formula, symmetry, system, expt., functional, remark, result
TiSiO4, P-3m1, -, -, DFT-r2SCAN, -, mean electron mass 1.29 m_e
Ac2ZnGe, Fm-3m, on the lattice of Ac2ZnSn, -, DFT-PBEsol, -, bulk modulus 35 GPa
Li₂AgSb, Fm-3m, -, -, SCAN, -, density of states within about 0.2 eV of the Fermi level 0.283 states/eV per atom; mean Fermi velocity 6.766 10⁵ m/s
W₂Ta, Fmmm, "biaxial ε_∥ = +1.5%, (001) plane", -, DFT-PBEsol, -, "density of states within about 0.2 eV of the Fermi level 0.455 states/eV per atom; mean Fermi velocity 7.502 10⁵ m/s; energy relative to the unstrained cell 9.798 meV/atom; mean in-plane stress, positive in tension 6.074 GPa"
InTi₂CN₂, Cm, +1% [100] uniaxial strain, -, DFT-PBE, -, "energy relative to the unstrained cell 0.333 meV/atom; uniaxial stress, positive in tension 1.210 GPa"
ZrSi₃O₈, Cmmm, -, -, DFT (LDA), -, theoretical band gap 2.82 eV
YScAlN3, C2/m, at 3 GPa, -, DFT-PBE, -, lattice constant a 10.63 Å; lattice constant b 3.244 Å; lattice constant c 8.858 Å; density 4.838 g/cm³; mean distance to the nearest neighbour 2.101 Å; shortest distance from Y to its first shell of neighbours 2.306 Å
wurtzite ZnO, P63mc, +4.5% shear strain between [11-20] and [0001], unstrained ZnO (P63mc): band gap = 3.2 eV (bulk), DFT-PBEsol, -, theoretical smallest direct gap 0.738 eV
Zr₃HfO₈, Pmm2, -, -, RPBE, -, mean electron mass 0.83 m_e
SnNiCu₂, Cmcm, "biaxial ε_∥ = +0.5%, (001) plane", -, DFT-PBE, -, "density of states within about 0.2 eV of the Fermi level 0.470 states/eV per atom; energy relative to the unstrained cell 0.317 meV/atom; mean in-plane stress, positive in tension 0.902 GPa"
Mn₂AsBr, P3m1, at p = 4 GPa, -, rVV10, -, change in volume -13.41 %
wurtzite CdS, -, -, "CdS (F-43m): highest zone-centre phonon = 246 cm⁻¹ (film, 4.1 nm, 100 K, in situ resonant Raman)", PET-MAD-S 1.6 (machine-learned potential), without LO-TO splitting, top optical phonon 301 cm-1
spinel Si₃N₄, -, -, "band gap = 5.05 eV (γ, spinel, direct)", mBJ, -, theoretical band gap 4.64 eV
HgCd₄S₅, I-4m2, -, -, DFT (LDA), doubtful: it includes the strain energy of another functional's geometry, energy of formation -0.55 eV/atom
hexagonal Cr₂N, -, "biaxial ε_∥ = -0.75%, (0001) plane", "unstrained Cr2N (P-31m): band gap = 0 eV (metallic, no gap)", r²SCAN+rVV10, -, theoretical band gap 0.00 eV
ZnCdMg₂O₄, P4/mmm, at p = 12 GPa, -, DFT-PBEsol, without LO-TO splitting, top optical phonon 629 cm-1